| Formula | Symmetry | Functional | Remark | Maximum zone-center phonon frequency (no LO-TO splitting) [1/cm] | observed |
|---|---|---|---|---|---|
| GaNbO4 | P-4m2 | MACE-MPA-0+D3(BJ) (machine-learned potential) | without LO-TO splitting | 673 | - |
| Bi2SeTe2 | R3m | PBE+D3(BJ) | without LO-TO splitting | 152 | Bi2SeTe2 (R-3m): highest zone-centre phonon = 155 cm⁻¹ (at 10 K, by Raman scattering, on a single crystal) |